Computed values

c-boron monophosphide; rSCAN; average volume per atom: 11.6 A^3/atom [observed: volume 11.77 Å³/atom (diffraction)]
tetragonal rutile tin(IV) oxide, at 3 GPa; DFT (PBEsol); average volume per atom: 12.0 A^3/atom [observed: SnO2 (P42/mnm) at ambient pressure: volume 11.91 Å³/atom (diffraction)]
Al [Fm-3m], -1% uniaxial strain along [001]; vdW-DF; average volume per atom: 17.0 A^3/atom [observed: unstrained Al (Fm-3m): volume 16.41 Å³/atom (diffraction)]
β′-AgCd, at 6 GPa; DFT (PBEsol); average volume per atom: 17.1 A^3/atom [observed: AgCd (Pm-3m) at ambient pressure: volume 18.46 Å³/atom (diffraction)]
beta-brass (CuZn) [Pm-3m]; DFT (PBE); average volume per atom: 13.1 A^3/atom [observed: volume 12.77 Å³/atom (diffraction)]
zinc-blende cadmium monosulfide [F-43m]; DFT (PBE); average volume per atom: 26.2 A^3/atom [observed: volume 24.81 Å³/atom (diffraction)]
C2 K2 O6 Sr1 [R-3m]; DFT (r2SCAN); average volume per atom: 14.9 A^3/atom
CsCl-type TiRu; PET-OMAD-S (machine-learned potential); average volume per atom: 14.1 A^3/atom [observed: volume 14.42 Å³/atom (diffraction)]
cubic dimagnesium stannide; r²SCAN+D3(BJ)-ATM; average volume per atom: 25.4 A^3/atom [observed: volume 25.73 Å³/atom (diffraction)]
L12 PdCu3 [Pm-3m]; MEAM (force field); average volume per atom: 12.0 A^3/atom [observed: volume 12.56 Å³/atom (diffraction)]
AuCd-type MoPt; PET-OMat-S (machine-learned potential); average volume per atom: 15.4 A^3/atom
epsilon-hafnium(II) hydride [I4/mmm]; DFT (PBEsol); average volume per atom: 8.5 A^3/atom [observed: volume 8.79 Å³/atom (diffraction)]